crystal & space group & system & experimental value & theory & remark & result \\
\hline
La6P2SeS3 & C2 & - & - & vdW-DF-C09 & - & density of states within about 0.4 eV of the Fermi energy 0.461 states/eV per atom \\
F₆NiSr & R3̄m & at 8 GPa & - & hybrid DFT (HSE06) & without LO-TO splitting & highest optical phonon frequency at Γ 682 cm-1 \\
Pt5Au & P-62m & - & - & DFT (PBEsol) & - & V/N 15.4 Å³/atom \\
CuHg₂ScTe₄ & Cm & - & - & DFT (PBEsol) & - & polycrystalline shear wave velocity 1.189 km s⁻¹; Debye characteristic temperature from elastic data 126.6 K \\
C15b CaMgNi₄ & - & - & - & DFT (r2SCAN) & - & V/N 13.9 Å³/atom \\
BaCuIrNi & R3m & +1.6% biaxial strain in the (0001) plane, other dimensions held & - & HISS & - & density of states within about 0.2 eV of the Fermi energy 0.256 states/eV per atom; mean Fermi speed 6.012 10⁵ m/s; ΔE vs. the undeformed cell 9.766 meV atom⁻¹; mean biaxial stress (tension positive) 4.571 GPa \\
In₄S₂SeTe & R3m & - & - & HSE06+D3(BJ) & - & C13 17.61 GPa; C33 43.33 GPa; C44 13.06 GPa; Poisson's ratio νH in the Hill approximation 0.273 \\
K4NiP2S8 & P-1 & - & - & r2SCAN+rVV10 & - & formation energy -1.05 eV atom⁻¹ \\
GeIn₂MgN₄ & I4̄2m & - & - & SevenNet-l3i5 (machine-learned potential) & - & formation energy -0.25 eV atom⁻¹ \\
AsMg₂N₃ & Cmc2₁ & - & - & PBEsol+D3(BJ) & - & electron effective mass m* 0.28 mₑ \\
NbWIr6 & P-6m2 & - & - & HISS+SOC & - & V/N 14.3 Å³/atom \\
LiRbTe & F4̄3m & - & - & DFT (LDA) & doubtful & hole effective mass mh* harmonically averaged over directions 6.741 mₑ \\
Sc3ZnIn3Si2 & P-62m & - & - & hybrid DFT (HSE06) & - & computed Eg 0.00 eV \\
NiP2 & Pnnm & - & NiP2 (C2/c): volume 14.59 Å³/atom (diffraction) & TM & - & V/N 13.4 Å³/atom \\
barium digermanide & R3̄m & - & - & DFT (r2SCAN) & - & density of states within about 0.2 eV of the Fermi energy 0.181 states/eV per atom; mean Fermi speed 3.929 10⁵ m/s \\
As₂GaIn₂Sb & P1 & - & - & hybrid DFT (HSE06) & - & computed Eg 0.30 eV \\
AlHfIn₃V₂ & Fmm2 & - & - & DFT (PBEsol) & - & aggregate compressional wave velocity VP 4.796 km s⁻¹; polycrystalline shear wave velocity 2.590 km s⁻¹; Debye characteristic temperature from elastic data 328.9 K \\
AsCa₂Cu₂Sb & P6̄m2 & - & - & DFT (PBEsol) & - & formation energy -0.73 eV atom⁻¹ \\
BaHPSr & P6₃mc & - & - & DFT (PBEsol) & - & B0 34 GPa \\
tin(IV) selenide & P6₃/mmc & - & - & DFT (r2SCAN) & - & density of states within about 0.2 eV of the Fermi energy 0.368 states/eV per atom \\
AlZr₂ & P6₃/mmc & on the lattice of Ti2Al & - & DFT (PBEsol) & without LO-TO splitting & highest optical phonon frequency at Γ 404 cm-1 \\
AgF₄La & P4/mmm & - & - & hybrid DFT (HSE06) & - & formation energy -3.27 eV atom⁻¹ \\
F₂K₃N₄Rb & Cm & - & - & DFT (r2SCAN) & - & density of states within about 0.2 eV of the Fermi energy 0.470 states/eV per atom \\
Cu₂InLaO₄ & P3̄m1 & +3% biaxial strain in the (0001) plane & - & HISS+SOC & - & computed Eg 2.23 eV \\